Computed values

Compound & Symmetry & System & Method & Remark & Top optical phonon [cm-1] & experiment \\
\hline
ordered Rb₁.₅Na₀.₅AuBi & #6 & - & PET-MAD-S 1.6 (machine-learned potential) & without LO-TO splitting & 149 & - \\
ScGa₂N₃ & #38 & - & MACE-MPA-0 (machine-learned potential) & without LO-TO splitting & 647 & - \\
Mo2Ti3Hf2N7 & R3m & - & PET-OMat-S (machine-learned potential) & without LO-TO splitting & 551 & - \\
barium disilicide (BaSi₂) & #212 & +1.5% biaxial strain in the (001) plane & r2SCAN & without LO-TO splitting & 344 & BaSi2 (orthorhombic, Pnma): highest zone-centre phonon 486 cm⁻¹ (film, Raman microscopy) \\
CrTiF₆ & #148 & - & PET-OMat-S (machine-learned potential) & doubtful: it relaxed to a cell whose proportions differ from the given one's by over 8%; without LO-TO splitting & 549 & - \\
In3Al2P3Sb2 & Imm2 & - & PET-OMat-S (machine-learned potential) & without LO-TO splitting & 370 & - \\
Lu₂ScAlO₆ & #12 & +3% uniaxial strain along [010], other dimensions held & PBEsol & without LO-TO splitting & 681 & - \\
Co₇Al & #225 & - & PET-OMat-S (machine-learned potential) & without LO-TO splitting & 365 & - \\